Calculations on rhombohedral InGaN₂ (space group R3̄m) (-3% biaxial strain in the (0001) plane) with DFT (PBEsol) yield an elastic modulus C33 of 481.4 GPa, an elastic modulus C44 of 118.3 GPa, an energy relative to the unstrained structure of 30.32 meV per atom, a mean in-plane stress σ∥ (positive = tensile) of -15.42 GPa, a νH of 0.272 and an isotropic aggregate VP of 7.085 km/s.

Experiment gives BN (cubic, F-43m) a hole mobility of 500 cm²/(V s) (300 K, p-type, acceptor concentration 5e18 cm-3). Experiment gives BN (zincblende, F-43m) an electron mobility of 200 cm²/(V s) (n-type, highest achieved, donor density 6e16 cm-3). With PBEsol on HSE06 bands + spin-orbit coupling, we obtain for cubic BN (space group F4̄3m) (-3% biaxial strain in the (001) plane) a μn (directional avg., T = 300 K) of 1683 cm² V⁻¹ s⁻¹, a mean mobility of electrons parallel to the strained plane at T = 300 K of 1419 cm² V⁻¹ s⁻¹, an out-of-plane electron mobility at 300 K under in-plane strain of 2211 cm² V⁻¹ s⁻¹, a p-type carrier mobility at 300 K (orientational average) of 720.8 cm² V⁻¹ s⁻¹, an average hole mobility in the strained plane at 300 K of 661.2 cm² V⁻¹ s⁻¹ and an out-of-plane hole mobility at 300 K (normal to the strain plane) of 840.1 cm² V⁻¹ s⁻¹.

With r2SCAN+D4, we obtain for rhombohedral In₂PAs (space group R3̄m) an incompressibility of 81 GPa.

In experiments on TiAl (phase not stated), the resistivity is 48.5 μΩ cm (fused sample). Calculations on γ-TiAl (space group P4/mmm) with DFT (PBEsol) yield a phonon contribution to the basal-plane electrical resistivity at 300 K of 16.65 μΩ·cm, a phonon-limited electrical resistivity ρc at 300 K of 30.89 μΩ·cm, an EPC constant λ of 0.435 and a mean free path le of conduction electrons at 300 K of 5.133 nm.

In experiments on Si3N4 (P63/m), the volume is 10.39 Å³/atom (200 K, diffraction). Calculations on beta-Si₃N₄ (started as P63/m) with r2SCAN meta-GGA yield a volume of 10.4 A^3/atom.

With r2SCAN meta-GGA, we obtain for B2 ScMg (space group Pm-3m) a near-Fermi-level density of states (DOS, window half-width ≈ 0.2 eV) of 1.066 states/eV per atom, a ⟨vF⟩ of 3.611 10⁵ m/s, a Voigt–Reuss–Hill shear modulus of 33.21 GPa, a VRH Young's modulus of 82.19 GPa, an elastic modulus C11 of 70.00 GPa and an elastic modulus C12 of 43.23 GPa.

With r2SCAN meta-GGA, we obtain for hcp Cd (+4.5% shear strain between [0001] and [11-20]) a near-Fermi-level density of states (DOS, window half-width ≈ 0.2 eV) of 0.239 states/eV per atom, a ⟨vF⟩ of 13.54 10⁵ m/s, a free-carrier plasma energy averaged over all directions of 7.950 eV, a (ρλ)_avg over directions of 11.97 10⁻¹⁶ Ω m², an energy relative to the unstrained structure of 1.794 meV per atom and a tangential stress of 0.702 GPa.

With DFT (PBEsol), we obtain for orthorhombic AuCd (space group Pmma) (on the lattice of MgCd) a near-Fermi-level density of states (DOS, window half-width ≈ 0.4 eV) of 0.315 states/eV per atom.